First-principles data

At the PBE0 level, calcite-type InBO3 in R-3c shows a calculated maximum gap around the Fermi energy of 5.447 eV and a calculated occupied-unoccupied gap of 5.447 eV. Experiment gives InBO3 (R-3c) a band gap of 5.4 eV (powder).